- Au₃Hf₂Mg (space group P4/mmm, #123), 7.5 GPa: HSE (remark: without LO-TO splitting) maximum zone-center phonon frequency (no LO-TO splitting) 267 1/cm
- Ga₂Rh₃Sr (space group P6/mmm, #191): rev-vdW-DF2 (remark: without LO-TO splitting) maximum zone-center phonon frequency (no LO-TO splitting) 277 1/cm
- Cd₃S₃SeZn (space group P3m1, #156): GGA-PBEsol (remark: without LO-TO splitting) maximum zone-center phonon frequency (no LO-TO splitting) 320 1/cm
- AgNb₅ (space group Cmmm, #65), -1.5% uniaxial strain parallel to [100]: MACE-MPA-0 (machine-learned potential) (remark: without LO-TO splitting) maximum zone-center phonon frequency (no LO-TO splitting) 202 1/cm
- spinel MgO₄Ti₂, +1% uniaxial strain parallel to [001]: GFN1-xTB (tight binding) (remark: without LO-TO splitting) maximum zone-center phonon frequency (no LO-TO splitting) 550 1/cm
- AlB2 (space group P6/mmm): MACE-MPA-0 (machine-learned potential) (remark: without LO-TO splitting) maximum zone-center phonon frequency (no LO-TO splitting) 638 1/cm [expt.: highest zone-centre phonon = 980 cm⁻¹ (hexagonal AlB2-type, Raman scattering)]
- D022 tantalum trialuminide, (001) in-plane biaxial strain of +2%, no out-of-plane cell relaxation: r²SCAN (remark: without LO-TO splitting) maximum zone-center phonon frequency (no LO-TO splitting) 338 1/cm
- monoclinic wolframite scandium niobate: GGA-PBEsol (remark: without LO-TO splitting) maximum zone-center phonon frequency (no LO-TO splitting) 808 1/cm
- Al₂Mg₂O₅ (space group Ima2, #46): r²SCAN (remark: without LO-TO splitting) maximum zone-center phonon frequency (no LO-TO splitting) 845 1/cm
- SrBaPCl (space group P3m1): DFT-LDA (remark: without LO-TO splitting) maximum zone-center phonon frequency (no LO-TO splitting) 247 1/cm
- Au2AgAl (space group R-3m): MACE-MPA-0 (machine-learned potential) (remark: without LO-TO splitting) maximum zone-center phonon frequency (no LO-TO splitting) 290 1/cm
- PSnW₂ (space group P4mm, #99): r²SCAN (remark: without LO-TO splitting) maximum zone-center phonon frequency (no LO-TO splitting) 335 1/cm
- HfThCl8 (space group I-4m2), +1.5% biaxial strain in the (110) plane, other dimensions held: r²SCAN (remark: without LO-TO splitting) maximum zone-center phonon frequency (no LO-TO splitting) 337 1/cm
- Ba3MgTa2O9 (space group P-3m1): GGA-PBEsol (remark: without LO-TO splitting) maximum zone-center phonon frequency (no LO-TO splitting) 810 1/cm
- ordered FeAl₁.₅Ga₀.₅ (space group C2, #5), +1% isotropic strain within the (001) plane: GGA-PBEsol (remark: without LO-TO splitting) maximum zone-center phonon frequency (no LO-TO splitting) 480 1/cm
- As₃Be₄Na (space group R3̄m, #166): PET-MAD-S 1.6 (machine-learned potential) (remark: without LO-TO splitting) maximum zone-center phonon frequency (no LO-TO splitting) 608 1/cm
- Al₂ILiS₃ (space group Cm, #8): PET-MAD-S 1.6 (machine-learned potential) (remark: without LO-TO splitting) maximum zone-center phonon frequency (no LO-TO splitting) 463 1/cm
- Te (tellurium) (space group P3₁21, #152), +3% shear deformation between [0001] and [11̄00]: optB88-vdW (remark: without LO-TO splitting) maximum zone-center phonon frequency (no LO-TO splitting) 128 1/cm [expt.: unstrained Te (P3221): highest zone-centre phonon = 141 cm⁻¹ (Raman at room temperature)]
- BaPt₂Zn₂ (space group I4/mmm, #139), +1.12% shear deformation between [100] and [001]: r²SCAN (remark: without LO-TO splitting) maximum zone-center phonon frequency (no LO-TO splitting) 169 1/cm
- CaGe₂NiSi (space group I4mm, #107): PET-OMat-S (machine-learned potential) (remark: without LO-TO splitting) maximum zone-center phonon frequency (no LO-TO splitting) 365 1/cm
- Cu₂InTa (space group Fm3̄m, #225): HSE (remark: without LO-TO splitting) maximum zone-center phonon frequency (no LO-TO splitting) 181 1/cm
- Cd₄SSeTe₂ (space group P4̄2m, #111), +6.75% shear deformation between [001] and [100]: GGA-PBEsol (remark: without LO-TO splitting) maximum zone-center phonon frequency (no LO-TO splitting) 242 1/cm
- AgSnSb (space group F-43m): PET-OMat-S (machine-learned potential) (remark: without LO-TO splitting) maximum zone-center phonon frequency (no LO-TO splitting) 100 1/cm
- Ag₂Se₄W (space group I4̄2m, #121): rev-vdW-DF2 (remark: without LO-TO splitting) maximum zone-center phonon frequency (no LO-TO splitting) 277 1/cm
- MoPt2-type VPt2 (space group Immm): WC (remark: without LO-TO splitting) maximum zone-center phonon frequency (no LO-TO splitting) 238 1/cm
- CaCu₂Mg₂ (space group I4/mmm, #139): r²SCAN (remark: without LO-TO splitting) maximum zone-center phonon frequency (no LO-TO splitting) 297 1/cm
- InPS (space group P21/m): PET-OMat-S (machine-learned potential) (remark: without LO-TO splitting) maximum zone-center phonon frequency (no LO-TO splitting) 365 1/cm
- OY₄ (space group Pm3̄m, #221): HSE (remark: without LO-TO splitting) maximum zone-center phonon frequency (no LO-TO splitting) 234 1/cm
- ferroelectric LN (space group R3c, #161): r²SCAN (remark: without LO-TO splitting) maximum zone-center phonon frequency (no LO-TO splitting) 889 1/cm [expt.: LiNbO3 (R-3): highest zone-centre phonon = 738 cm⁻¹ (powder, Raman scattering)]
- La₃PS₂ (space group Immm, #71): r²SCAN (remark: without LO-TO splitting) maximum zone-center phonon frequency (no LO-TO splitting) 268 1/cm
- CdZn4S4Te (space group R3m): PET-MAD-S 1.6+D3(BJ) (machine-learned potential) (remark: without LO-TO splitting) maximum zone-center phonon frequency (no LO-TO splitting) 347 1/cm
- La2AgIn3 (space group P3m1), at 4.5 GPa: HSE (remark: without LO-TO splitting) maximum zone-center phonon frequency (no LO-TO splitting) 173 1/cm